LaNiC2 in Amm2 by PET-OMAD-S (machine-learned potential) -> Voigt–Reuss–Hill shear modulus 84.88 GPa, E_VRH 212.4 GPa, Voigt-Reuss-Hill Poisson ratio ν_VRH 0.251, polycrystalline longitudinal sound velocity 6.138 km s⁻¹, transverse elastic wave velocity in the polycrystal 3.537 km s⁻¹, elastic Debye temperature θ_D 490.4 K [experiment: Debye temperature = 450 K (orthorhombic Amm2, ceramic, calorimetric, specific heat)]
half-Heusler AlLiSi by PET-OMAD-S (machine-learned potential) -> Voigt–Reuss–Hill shear modulus 50.76 GPa, E_VRH 121.5 GPa, C11 126.1 GPa, C12 37.22 GPa, C44 55.46 GPa, highest zone-center phonon frequency of the computed cell 400.9 cm-1
Ta2AlB (tantalum aluminum boride) in P63/mmc by PET-OMat-S (machine-learned potential) -> Voigt–Reuss–Hill shear modulus 107.5 GPa, E_VRH 265.2 GPa, C11 286.5 GPa, C12 96.68 GPa, C13 111.2 GPa, C33 285.5 GPa
In6GaAlSb8 (indium gallium aluminum antimonide) in R3m by DFT (PBEsol) -> Voigt–Reuss–Hill shear modulus 22.01 GPa, E_VRH 56.69 GPa, C11 77.29 GPa, C12 30.26 GPa, C13 25.44 GPa, C33 84.13 GPa
LiHg2TlSe4 (lithium mercury thallium selenide) in I-42m by PET-MAD-S 1.6 (machine-learned potential) -> Voigt–Reuss–Hill shear modulus 12.60 GPa, E_VRH 33.93 GPa, C11 44.30 GPa, C12 31.96 GPa, C13 32.86 GPa, C33 48.99 GPa
ScTi2B6 in P6/mmm by PET-OMat-S (machine-learned potential) -> Voigt–Reuss–Hill shear modulus 231.8 GPa, E_VRH 513.9 GPa, C11 581.0 GPa, C12 46.87 GPa, C13 88.26 GPa, C33 382.9 GPa
SnGe4Se4Te in R3m by SevenNet-l3i5 (machine-learned potential) -> Voigt–Reuss–Hill shear modulus 15.62 GPa, E_VRH 40.95 GPa, C11 76.10 GPa, C12 27.84 GPa, C13 27.31 GPa, C33 34.60 GPa
Ca5S4Se in I4/mmm by DFT (PBEsol) -> Voigt–Reuss–Hill shear modulus 40.16 GPa, E_VRH 98.28 GPa, C11 109.9 GPa, C12 45.61 GPa, C13 22.01 GPa